ZnAlON in P3m1 was studied in hybrid DFT (HSE06), where its computed smallest direct band-gap energy Eg,dir equals 3.80 eV, its density equals 4.62 g/cm3 and its energy relative to competing phases equals 14 meV/atom.
Measurements on Sr2TiO4 (Ruddlesden-Popper n=1 layered perovskite, tetragonal, I4/mmm) find a band gap of 3.33 eV (powder, UV-Vis diffuse reflectance). strontium orthotitanate in #55 was studied in hybrid DFT (HSE06), where its computed smallest direct band-gap energy Eg,dir equals 4.27 eV and its computed electronic band gap Eg with SOC included equals 4.27 eV.
Within r²SCAN+rVV10, inverse perovskite Sr3PbO is found to have an E_f of -1.70 eV per atom.
Within DFT (r2SCAN), ZrNiAu in Pnma is found to have a Wulff-shape surface energy Σγ_hkl A_hkl/ΣA_hkl of 1.68 J/m^2, a Wulff area fraction of the main facet family of 24 %, an equilibrium crystal shape (ECS) flatness of 1.08, an elongation of the equilibrium crystal habit of 1.05, a sphericity of the equilibrium crystal shape of 0.95 and an E_f of a 5 nm nanoparticle of -0.281 eV per atom.
Within DFT (r2SCAN), Ra3WN4 in #61 is found to have a V/N of 23.3 Å^3/atom.
Within r²SCAN+rVV10, Y2ZrN in Immm is found to have a total magnetic moment per atom of 0.00 μB/atom.
Within r²SCAN+rVV10, a (0 0 1)-oriented Ag2HgGeTeS3 surface in #8 (remark: may be polar) is found to have a specific surface energy of 0.88 J/m^2.
Cu2SnTeS2 in #36 was studied in DFT (r2SCAN), where its density equals 5.37 g/cm3, its energy relative to competing phases equals 53 meV/atom and its crystal binding energy relative to isolated atoms equals 3.51 eV per atom.
The (001) surface of Ti5Te in C2/m was studied in DFT (r2SCAN), where its work function equals 3.67 eV.
MgHf4N5 in #12 was studied in DFT (r2SCAN), where its elastic shear modulus equals 181 GPa and its Young's modulus (Y) equals 438 GPa.
A neutral Pt vacancy in Pt5TlSi in P4/mmm was studied in r²SCAN with the RPA's correction, where its platinum vacancy energy E_vac with the random-phase approximation (RPA) correction equals 0.45 eV.
Measurements on LaWN3 (R3c) find a band gap of 1.2 eV (powder). rhombohedral lanthanum tungsten nitride was studied in DD-RSH-CAM with spin-orbit coupling, where its computed energy band gap equals 1.78 eV.